Calculated properties

crystal & symmetry & case & functional & remark & result & expt. \\
\hline
indium(I) bromide & - & 2D sheet & PBE & - & lattice constant a 4.675 Å; mean distance to the nearest neighbour 3.028 Å; height between the outermost atoms 3.401 Å & - \\
lithium arsenide & Fm-3m, No. 225 & - & GW (G0W0 from PBE) & - & calculated band gap 1.83 eV & - \\
ordered W0.5Mo0.5O3 & P4mm, No. 99 & - & HSE06@PBE & - & calculated smallest direct gap 1.788 eV & - \\
Au4SrP2 & R-3m, No. 166 & - & LDA & - & energy of formation -0.31 eV per atom & - \\
FeCoNi2 & F-43m & - & r²SCAN & - & density of states within about 0.2 eV of the Fermi level 0.957 states/eV per atom; mean Fermi velocity 2.854 10⁵ m/s; spin polarisation near the Fermi level -72.59 %; largest spin moment on one atom 2.926 μB & - \\
CdZn3S2Se2 & P3m1 & -3.6% biaxial strain in the (0001) plane & SevenNet-l3i5 (machine-learned potential) & - & volume 22.2 Å³ per atom & - \\
In6Se7 & P21/m & - & HSE06@PBE & doubtful: the step to a band edge, which was taken from another method's bands, may not hold here & calculated band gap 0.55 eV & band gap = 0.77 eV (20 K, microtransmittance) \\
W2MoO9 & Cmmm, No. 65 & -2.25% [010] uniaxial strain & HSE06@PBE & - & calculated smallest direct gap 2.611 eV & - \\
ordered InSe0.75S0.25 & - & 2D sheet & PBEsol & doubtful & electron affinity 4.43 eV & - \\
Cd2SSe & Cm & +1.5% shear strain between [100] and [010] & Stillinger-Weber (force field) & - & energy relative to the unstrained cell 0.622 meV/atom; shear stress 0.506 GPa & - \\
NaNbSe2 & P6_3/mmc, No. 194 & -2.4% biaxial strain parallel to (0001) & MACE-MPA-0 (machine-learned potential) & - & energy relative to the unstrained cell 13.88 meV/atom; mean in-plane stress, positive in tension -4.478 GPa & - \\
niobium(V) oxide & Pmmn, No. 59 & - & PBEsol & - & energy relative to the I4/mmm structure -136.2 meV/atom & - \\
Al2TaNbO8 & C2 & - & r²SCAN & - & density 6.676 g/cm³; mean distance to the nearest neighbour 1.843 Å; lattice constant a 6.322 Å; lattice constant b 10.10 Å; lattice constant c 4.698 Å; β of the conventional cell 130.9 ° & - \\
ZrSn3Se8 & P-3m1, No. 164 & -0.75% biaxial strain parallel to (0001) & rVV10 & doubtful: the gap is so narrow that the bands may be inverted & hole mass (harmonic mean over directions) 0.508 m_e & - \\
NbMoCSi & R3m, No. 160 & - & PBEsol & - & energy of formation -0.31 eV per atom & - \\
Mg2AlTaO6 & Fm-3m, No. 225 & - & AM05 & without LO-TO splitting & top optical phonon 958 cm⁻¹ & - \\
SnGe13 & Cm, No. 8 & -1% biaxial strain parallel to (010) & PBE0 & - & calculated band gap 0.69 eV & - \\
Cs2RbBiF6 & Fm-3m, No. 225 & - & PBE & without LO-TO splitting & top optical phonon 440 cm⁻¹ & - \\
Gd2TiN3 & Immm & -2% biaxial strain in the (100) plane & PBEsol & - & density of states within about 0.2 eV of the Fermi level 0.286 states/eV per atom; spin polarisation near the Fermi level -27.74 %; largest spin moment on one atom 6.746 μB; energy relative to the unstrained cell 13.37 meV/atom; mean in-plane stress, positive in tension -8.409 GPa & - \\
ordered Cd0.5Hg0.5Br2 & C2/m, No. 12 & at the lattice parameters of CdHgCl4 & PBE+D3(BJ) & - & static permittivity 9.6 & - \\
ordered MgTe0.25S0.25Se0.5 & Pm, No. 6 & - & MACE-MPA-0 (machine-learned potential) & without LO-TO splitting & top optical phonon 295 cm⁻¹ & - \\
CoPdGe & P-62m, No. 189 & at the lattice parameters of IrPdGe & LDA & - & net moment 0.27 μB per atom & - \\
ordered PtPdGe0.5Si1.5 & Pm, No. 6 & - & PBE & - & density 10.10 g/cm³; mean distance to the nearest neighbour 2.451 Å; lattice constant a 5.691 Å; lattice constant b 3.589 Å; lattice constant c 6.119 Å; β of the conventional cell 90.07 ° & - \\
Eu2AlGe3 & Pnma, No. 62 & - & PBE+U & - & lattice constant a 7.129 Å; lattice constant b 4.422 Å; lattice constant c 19.12 Å & - \\
ordered Sn0.25Ge0.75 & P3m1, No. 156 & [1-100], [11-20] shear strain component = +3% & PET-MAD-S 1.6 (machine-learned potential) & - & lowest optical phonon at the zone centre (negative if imaginary) 39.24 cm⁻¹ & - \\
In3Al2GaSe4Te2 & - & 2D sheet, ε_xx = +3%, other strain components zero, x ∥ shortest lattice vector & PBEsol & - & ionization potential 5.68 eV & - \\
NbMo2 & I4/mmm, No. 139 & - & PET-OMAD-S (machine-learned potential) & - & energy of formation -0.10 eV per atom & - \\
ordered Sn0.5Si1.5GeC & Cm, No. 8 & +1% [001] uniaxial strain & GFN1-xTB (tight binding) & - & density of states within about 0.2 eV of the Fermi level 0.073 states/eV per atom; energy relative to the unstrained cell 0.771 meV/atom; uniaxial stress, positive in tension 1.389 GPa & - \\
rutile tin dioxide & P4_2/mnm, No. 136 & +3% biaxial strain parallel to (001) & rigid-ion Morse (force field) & - & volume 12.5 Å³ per atom & unstrained SnO2 (P42/mnm): volume = 11.92 Å³/atom (diffraction) \\
GaPSe3 & R-3, No. 148 & - & rev-vdW-DF2 & - & volume 24.0 Å³ per atom & - \\
germanium selenide & - & 2D sheet, +3% in-plane biaxial strain & PBE & - & ionization potential 4.94 eV & - \\
WTaS4 & P2/m & - & PBEsol & doubtful: it includes the strain energy of another functional's geometry & energy of formation -1.02 eV per atom & - \\